With DFT (r2SCAN), we obtain for GaPaO₄ (P2/c) a net magnetization of 0.00 Bohr magnetons per atom. With DFT (r2SCAN), we obtain for Hf3Pb2C2 (P-6m2) a net magnetization of 0.00 Bohr magnetons per atom. Calculations on a (001) slab of Pt₁₄Te₂₅ (Cm) (slab: large) with the study of adsorption in BEEF-vdW (on RPBE's structures) yield a σ(E_ads) of OH from the BEEF-vdW ensemble of 0.78 eV, a σ(E_ads) of OOH from the BEEF-vdW ensemble of 0.70 eV and a σ_BEEF-vdW(ΔE_ads(OH) − ΔE_ads(OOH)) of 0.22 eV. With DFT (r2SCAN), we obtain for a neutral vacancy on the Se sublattice (V_Se) in Mg₁₁As₄Se₅ (R3̄m) a total magnetic moment change ΔM upon vacancy formation of 0.00 μB. Calculations on stannite Cu₂HgGeS₄ with hybrid DFT (HSE06) yield a theoretical direct band gap of 1.09 eV. Measurements on Cu2HgGeS4 (high-temperature orthorhombic, Pmn21) find a band gap of 1.6 eV. Calculations on MgGeO3 (C2/m) with DFT (r2SCAN) yield a shear modulus μ of 77 GPa and a modulus of elasticity in tension of 195 GPa. Calculations on a (112) slab of Ni₆GeB₂ (Immm) (NSP calculation) with DFT (r2SCAN) yield a specific surface energy of 2.02 J/m². Calculations on ThTi₂O₆ (C2/c) with DFT (r2SCAN) yield an atomic volume of 12.2 Å³ per atom. When ThTi2O6 (C2/c) is measured, the volume is 12.07 Å³/atom (diffraction). Calculations on Ni₃PtGe₄ (Pm) with DFT (r2SCAN) yield a theoretical density of 9.73 g/cc, an energy relative to competing phases of 7 meV/atom, a crystal binding energy relative to isolated atoms of 4.71 eV per atom and a density of states at the Fermi energy of 0.32 per eV per atom. With HSE06 with spin-orbit coupling, we obtain for NiHf₃S₆ (P31m) a ΔE_g (smallest vertical gap minus band gap, HSE06 with SOC) of 0.22 eV and an E_g(HSE06) − E_g(HSE06+SOC) of 0.01 eV. Calculations on Sc₄Ti₁₅RuN₂₀ (P4/m) with a learned potential, on a structure that the potential relaxed and DFT didn't yield a MLIP-relaxed volume (no DFT relaxation) of 9.72 Å³ per atom, a MLIP formation energy (MLIP-relaxed structure, no DFT relaxation) of -1.723 eV per atom and a MLP-predicted formation energy with respect to competing phases for a structure relaxed by the MLP only, without DFT of 52 meV/atom. With r²SCAN+rVV10, we obtain for AuRhS2 (R3m) a net magnetization of 0.00 Bohr magnetons per atom. Calculations on Y₇As₃Se₆ (C2/m) with hybrid DFT (HSE06) yield a theoretical direct band gap of 0.54 eV and a theoretical electronic band gap E_g with SOC included of 0.40 eV. Calculations on FeAl7Ta16O48 (Cmmm) with DFT (r2SCAN) yield a theoretical density of 8.35 g/cc, an energy relative to competing phases of 53 meV/atom, a crystal binding energy relative to isolated atoms of 7.10 eV per atom and a density of states at the Fermi energy of 0.00 per eV per atom. With an estimate of Ce³⁺'s light (r²SCAN+U ΔSCF and a learned potential's force constants, scaled to measurement), we obtain for Sr₃Al₂Hf₂SiO₁₂ (I4₁/acd) an estimated E_em (Ce³⁺, 5d→4f) of 2.57 eV. With hybrid DFT (HSE06), we obtain for CuZnGa₂Al(NH₃)Se₅S (Pmn2₁) a theoretical E_g of 1.18 eV. Calculations on MgAlAsTe (Pca2₁) with r²SCAN+rVV10 yield a bulk modulus B of 54 GPa. Calculations on NiPdP₄ (P1̄) with r²SCAN+D4 yield a net magnetization of 0.00 Bohr magnetons per atom. With DFT (r2SCAN), we obtain for a (103) slab of ZnBeO₂ (I4̄2d) a specific surface energy of 1.60 J/m². Calculations on Al₄HfS₈ (P2/m) with DD-r²SCANH with spin-orbit coupling yield a theoretical E_g of 1.86 eV. Calculations on GdMoN₃ (C2/c) with DFT (r2SCAN) yield a theoretical direct band gap of 2.41 eV. Calculations on InSi₁₈As₆ (P1) with DFT (r2SCAN) yield an equilibrium crystal shape (ECS) elongation of 1.06, an equilibrium crystal shape (ECS) flatness of 1.1, a dominant facet family's share of the equilibrium crystal shape (ECS) area of 16 %, a Wulff-shape surface energy Σγ_hkl A_hkl/ΣA_hkl of 0.96 J/m², a formation energy at a particle size of 5 nm of 0.168 eV per atom and a Wulff shape sphericity Ψ of 0.94. With r²SCAN+rVV10, we obtain for RbInO₂ (R3̄m) a net magnetization of 0.00 Bohr magnetons per atom. Calculations on La₂InAlO₆ (P2₁/c) with DFT (r2SCAN) yield a shear modulus μ of 82 GPa and a modulus of elasticity in tension of 212 GPa. With r²SCAN+rVV10, we obtain for a (0001) slab of Tl₂HfO₃ (P3̄) a specific surface energy of 0.20 J/m². With DFT (r2SCAN), we obtain for SiTeO₄ (P2₁/m) an atomic volume of 13.9 Å³ per atom. With DFT (r2SCAN), we obtain for ZnInSbO₅ (Cmc2₁) a net magnetization of 0.00 Bohr magnetons per atom. Calculations on AgMn₁₂Se₁₂At (P1) with hybrid DFT (HSE06) yield an atomic volume of 26.7 Å³ per atom. Calculations on Mg₄VO₅ (R3̄m) with DFT (r2SCAN) yield a largest site-resolved magnetic moment of 2.09 μB, a magnetization of 0.00 T and an E(lowest non-FM order) − E(FM) of -368 meV per magnetic atom. With r²SCAN+rVV10, we obtain for InVO₄-V a net magnetization of 0.00 Bohr magnetons per atom. With DFT (r2SCAN), we obtain for a (0001) slab of CsC₉ (P6₃/mmc) a specific surface energy of 0.17 J/m². With r²SCAN+U+rVV10, we obtain for LiCuO2 (C2/m) an atomic volume of 9.1 Å³ per atom.